First-principles data

formula & space group & theory & remark & mean atomic volume [Å3/atom] & measured \\
\hline
La3O8 & P-31m, trigonal & MACE-MPA-0 (machine-learned potential) & - & 17.8 & - \\
ordered FrBr0.4I0.6 & C2/m, monoclinic & hybrid DFT (HSE06) & - & 58.6 & - \\
Ti5ZnGa2 & I4/mmm, tetragonal & DFT (PBEsol) & - & 15.4 & - \\
Ag3PO4 & R3c, rhombohedral & hybrid DFT (HSE06) & doubtful & 13.9 & Ag3PO4 (P-43n): volume = 13.68 Å³/atom (diffraction) \\
HfZrCo2Zn & Imm2, orthorhombic & PET-OMat-S (machine-learned potential) & - & 15.7 & - \\
MnFeSnF6 & C2 & DFT (r2SCAN) & - & 14.9 & - \\
BaPdS2 & Cmcm & DFT (PBEsol) & - & 24.7 & - \\
NiGe2 & Fm-3m, cubic & MACE-MPA-0 (machine-learned potential) & - & 16.1 & - \\
Ag2N2C2SO & Pm & r2SCAN+D3(BJ) & - & 16.4 & - \\
Co2Ni3Si10 & Immm, orthorhombic & PET-OMat-S (machine-learned potential) & - & 13.0 & - \\
Y2ScC & C2/c, monoclinic & DFT (r2SCAN) & - & 23.7 & - \\
Ca2MgCoS4 & Pmm2, orthorhombic & DFT (r2SCAN) & - & 20.5 & - \\